Simulation summary

compound & space group & system & expt. & theory & remark & result \\
\hline
potassium tetrafluoroargentate & I4/mcm & - & - & HSE06 & - & calculated largest gap near EF 4.161 eV; calculated energy gap between occupied and unoccupied states 3.932 eV \\
cubic antiperovskite Ca3GeO & Pm-3m & - & Ca3GeO (Imma): band gap 0.8 eV (powder, diffuse reflectance) & HSE06 & - & calculated largest gap near EF 0.500 eV; calculated energy gap between occupied and unoccupied states 0.500 eV \\
SrCaNI & R3m & - & - & HSE06 & - & calculated largest gap near EF 3.107 eV; calculated energy gap between occupied and unoccupied states 3.107 eV \\
stannite SnCdCu2Te4 & - & substitutional sodium on the copper site, 1 of 8 replaced & - & HSE06 & doubtful & calculated largest gap near EF 0.723 eV \\
Zn2SSe & Cm & - & - & rev-vdW-DF2 & - & calculated largest gap near EF 1.327 eV; calculated energy gap between occupied and unoccupied states 1.327 eV \\
Si13C & Imm2 & - & - & HSEsol & - & calculated largest gap near EF 0.385 eV; calculated energy gap between occupied and unoccupied states 0.385 eV \\
Co4B6O13 & I-43m & substitutional sulfur on the oxygen site (4-fold site), 1 of 26 replaced & - & HSE12s & not the ground state & calculated largest gap near EF 5.278 eV; calculated energy gap between occupied and unoccupied states 5.278 eV; net spin magnetisation per cell 24 μ_B; largest local spin magnetic moment μ_spin 2.705 μ_B \\
BiLuO4 & C2/c & neutral lutetium vacancy defect, 24-site supercell & - & revTPSS & doubtful & calculated largest gap near EF 0.266 eV \\
alpha-Ga4GeO8 & C2/m & substitutional selenium on the oxygen site (next to 1 Ga and 2 Ge), 1 of 24 replaced & - & HSE06 & - & calculated largest gap near EF 3.403 eV; calculated energy gap between occupied and unoccupied states 3.403 eV \\
TlAgGeF6 & F-43m & neutral germanium-on-silver antisite, 36-site supercell & - & PBEsol & - & calculated largest gap near EF 2.810 eV; calculated energy gap between occupied and unoccupied states 0.000 eV \\
Al2BP2As & I-4m2 & - & - & PBEsol & - & calculated largest gap near EF 0.570 eV; calculated energy gap between occupied and unoccupied states 0.570 eV \\
ZnCN2 & C2 & Ge substituting for N, 1 in 16 & undoped ZnCN2 (I-42d): band gap 4.32 eV (indirect gap) & RS-DDH & doubtful & calculated largest gap near EF 2.326 eV \\
akimotoite (magnesium metasilicate) & - & substitutional arsenic on the magnesium site, 1 of 8 replaced & undoped MgSiO3 (enstatite, Pbca): band gap 8.8 eV (300 K, normal-incidence specular reflectance) & DSH & - & calculated largest gap near EF 4.170 eV; calculated energy gap between occupied and unoccupied states 0.000 eV; net spin magnetisation per cell 1 μ_B; largest local spin magnetic moment μ_spin 0.414 μ_B \\
magnesium aluminum oxide spinel & Fd-3m & substitutional molybdenum on the magnesium site, 1 of 8 replaced & - & HSE06 & doubtful: a hybrid seldom loses a moment, so this one has probably kept a false state from its start & calculated largest gap near EF 4.955 eV; calculated energy gap between occupied and unoccupied states 2.030 eV; net spin magnetisation per cell 0.000 μ_B; largest local spin magnetic moment μ_spin 0.000 μ_B \\
AuKH3 & I4/mmm & - & - & HISS & - & calculated largest gap near EF 3.103 eV; calculated energy gap between occupied and unoccupied states 3.103 eV \\
ZnCdO2 & Cm & substitutional gallium on the cadmium site (site 4 of 4), 1 of 8 replaced & - & HSE06 & - & calculated largest gap near EF 1.152 eV; calculated energy gap between occupied and unoccupied states 0.000 eV \\
ZrP2O6F2 & - & neutral P vacancy in a sheet, 33-atom cell & - & HISS & - & calculated largest gap near EF 3.718 eV; calculated energy gap between occupied and unoccupied states 3.718 eV; net spin magnetisation per cell 1 μ_B; largest local spin magnetic moment μ_spin 0.411 μ_B \\
SnFeLa2O6 & R-3 & substitutional zirconium on the lanthanum site, 1 of 6 replaced & - & WC & not the ground state; doubtful & calculated largest gap near EF 0.493 eV \\
YNa2KCl6 & R3 & neutral yttrium-on-sodium antisite (site 2 of 2), 30-site supercell & - & r2SCAN & - & calculated largest gap near EF 5.039 eV; calculated energy gap between occupied and unoccupied states 0.311 eV \\
GaCd2AgSe4 & I-42m & substitutional antimony on the selenium site, 1 of 16 replaced & undoped GaCd2AgSe4 (phase not stated): band gap 1.7 eV (293 K, approximate value) & HSE06 & - & calculated largest gap near EF 0.430 eV; calculated energy gap between occupied and unoccupied states 0.430 eV; net spin magnetisation per cell 1 μ_B; largest local spin magnetic moment μ_spin 0.268 μ_B \\
W2SSeTe2 & P3m1 & neutral sulfur vacancy defect, 24-site supercell & - & HSE06 & - & calculated largest gap near EF 0.300 eV; calculated energy gap between occupied and unoccupied states 0.300 eV \\
cubic perovskite BZO & - & substitutional lutetium on the barium site, 1 of 8 replaced & undoped BaZrO3 (Pm-3m): band gap 4.97 eV (powder, 295 K, diffuse reflectance) & r2SCAN+SOC & - & calculated largest gap near EF 3.885 eV; calculated energy gap between occupied and unoccupied states 0.000 eV \\
Y2C3N6 & P-1 & Cr substituting for Y, 1 in 6 & - & HSE06 & - & calculated largest gap near EF 2.158 eV; calculated energy gap between occupied and unoccupied states 2.158 eV; net spin magnetisation per cell 3 μ_B; largest local spin magnetic moment μ_spin 2.583 μ_B \\
Al3GaSb4 & I-42m & substitutional tellurium on the antimony site, 1 of 20 replaced & - & HSE06 & - & calculated largest gap near EF 1.286 eV; calculated energy gap between occupied and unoccupied states 0.000 eV \\